First-principles data

Task: estimate the PBE result for the (010) facet of Ta₂O₅ (tantalum(V) oxide) (No. 65) (d_slab = 19.7 Å).
Answer: calculated VBM–CBM gap 1.01 eV
Measurements on bulk Ta2O5 (Amm2) find a band gap of 4.0 eV (powder, diffuse reflectance).